{"formula": "CeNi4Al", "sg": "Cmmm, orthorhombic", "xc": "r2SCAN meta-GGA", "mass per unit volume [g/cm³]": 7.92, "decomposition energy ΔEd (compound minus competing phases) [meV/atom]": -14, "cohesive energy (E_coh) [eV atom⁻¹]": 4.82, "total DOS at the Fermi energy [per eV per atom]": 1.00}
{"formula": "BABF", "sg": "P63/m, hexagonal", "xc": "r2SCAN meta-GGA", "ΔEf [eV atom⁻¹]": -3.5}
{"formula": "TiGa4", "sg": "Cmcm, orthorhombic", "xc": "r2SCAN meta-GGA", "calculated bandgap [eV]": 0.0}
{"formula": "Na2Hg2O3", "sg": "Imm2, orthorhombic", "xc": "HSE06 hybrid DFT", "calculated minimum vertical gap between the valence and conduction bands [eV]": 3.15}
{"formula": "Sc2NiB6", "sg": "P4/mbm, tetragonal", "case": "no spin", "xc": "DFT (PBE)", "mass per unit volume [g/cm³]": 4.14, "cohesive energy (E_coh) [eV atom⁻¹]": 6.22, "total DOS at the Fermi energy [per eV per atom]": 0.31}
{"formula": "LiMg2Pt", "sg": "Fm-3m, cubic", "xc": "DFT (PBE)", "cell volume per atom [Å^3/atom]": 17}
{"formula": "SiAs2", "sg": "P-4", "xc": "r2SCAN+rVV10", "magnetic moment [μB/atom]": 0.0}
{"formula": "Zr2BBr2", "sg": "P-3m1, trigonal", "xc": "DFT (PBE)", "ΔEf [eV atom⁻¹]": -1.2}
{"formula": "Li4TlBr5", "sg": "I4/m, tetragonal", "xc": "r2SCAN+rVV10", "cell volume per atom [Å^3/atom]": 24}
{"formula": "Nb3Cr3BP2", "sg": "P-62m", "xc": "r2SCAN meta-GGA", "bulk modulus B0 [GPa]": 251}
{"formula": "YFe4", "sg": "I4/mmm", "xc": "DFT (PBE)", "cell volume per atom [Å^3/atom]": 15}
{"formula": "LiMn2O4", "sg": "P-3m1", "measured": "LiMn2O4 (Fd-3m): volume = 10.00 Å³/atom (diffraction)", "xc": "r2SCAN+U", "cell volume per atom [Å^3/atom]": 10}
{"formula": "K2NiMo2O8", "sg": "Cmce, orthorhombic", "measured": "volume = 16.80 Å³/atom (diffraction)", "xc": "r2SCAN+U", "cell volume per atom [Å^3/atom]": 17}
{"formula": "HfFe6Ga6", "sg": "C2/m", "xc": "r2SCAN meta-GGA", "maximum on-site magnetic moment [μB]": 2.60, "Js [T]": 0.88, "magnitude of the spin polarisation of the Fermi-level density of states [%]": 19, "FM stabilisation energy against the most favourable competing order [meV per magnetic atom]": 57}
{"formula": "Mg2NiSn", "sg": "F-43m", "xc": "DFT (PBE)", "mass per unit volume [g/cm³]": 5.25, "decomposition energy ΔEd (compound minus competing phases) [meV/atom]": 168, "cohesive energy (E_coh) [eV atom⁻¹]": 2.78, "total DOS at the Fermi energy [per eV per atom]": 0.42}
{"formula": "orthorhombic KDP", "measured": "KH2PO4 (I-42d): electronic permittivity = 2.16 (single crystal, at 500 nm, along c, square of index near 500 nm, not long-wavelength limit)", "xc": "r2SCAN meta-GGA", "high-frequency dielectric constant ε∞ (r2SCAN)": 2.24}
{"formula": "Th2ZrS6", "sg": "P-62m, hexagonal", "xc": "r2SCAN meta-GGA", "G-modulus [GPa]": 48, "Young's modulus of elasticity [GPa]": 128}
{"formula": "KAu2P3", "sg": "C2/c", "xc": "HSE06 hybrid DFT", "calculated bandgap [eV]": 1.3}
{"formula": "LaThAl2", "sg": "Pmmn, orthorhombic", "xc": "DFT (PBEsol)", "mass per unit volume [g/cm³]": 6.55, "total DOS at the Fermi energy [per eV per atom]": 1.01}
{"formula": "Cs2MnF5", "sg": "P4/mmm", "xc": "r2SCAN+U", "mass per unit volume [g/cm³]": 3.97, "decomposition energy ΔEd (compound minus competing phases) [meV/atom]": -29}
{"formula": "iridium monoboride", "sg": "P63/mmc, hexagonal", "case": "no spin", "xc": "r2SCAN meta-GGA", "ΔEf [eV atom⁻¹]": -0.1}
{"formula": "ErPt3", "sg": "Pm-3m, cubic", "measured": "volume = 16.63 Å³/atom (diffraction)", "xc": "DFT (PBE)", "cell volume per atom [Å^3/atom]": 17}
{"formula": "sodium lutetium fluoride", "sg": "P4/mmm, tetragonal", "xc": "r2SCAN meta-GGA", "cell volume per atom [Å^3/atom]": 13}
{"formula": "La2GdAs2", "sg": "P-3m1, trigonal", "xc": "r2SCAN meta-GGA", "magnetic moment [μB/atom]": 0.0}
{"formula": "Sr2LaInSe4", "sg": "Cmmm, orthorhombic", "xc": "HSE06 hybrid DFT", "calculated minimum vertical gap between the valence and conduction bands [eV]": 2.05}
{"formula": "Rb3AuSn4", "sg": "Pmmn, orthorhombic", "xc": "r2SCAN meta-GGA", "calculated bandgap [eV]": 0.8}
{"formula": "cesium fluorosilicate", "sg": "Fm-3m, cubic", "xc": "HSE06 hybrid DFT", "calculated bandgap [eV]": 9.3}
{"formula": "Ti2NCl2 MXene", "xc": "rev-vdW-DF2", "cell volume per atom [Å^3/atom]": 15}
{"formula": "TaSeS", "sg": "P63mc, hexagonal", "xc": "r2SCAN+rVV10", "mass per unit volume [g/cm³]": 7.75, "total DOS at the Fermi energy [per eV per atom]": 0.50}
{"formula": "potassium hydroxide", "sg": "Cmc21, orthorhombic", "xc": "r2SCAN meta-GGA", "bulk modulus B0 [GPa]": 30}
{"formula": "aluminium oxychloride", "sg": "Pmmn, orthorhombic", "xc": "r2SCAN+rVV10", "calculated electronic band gap of an unsupported layer [eV]": 6.85}
{"formula": "TlMoF6", "sg": "C2/m, monoclinic", "xc": "r2SCAN+U", "cell volume per atom [Å^3/atom]": 17}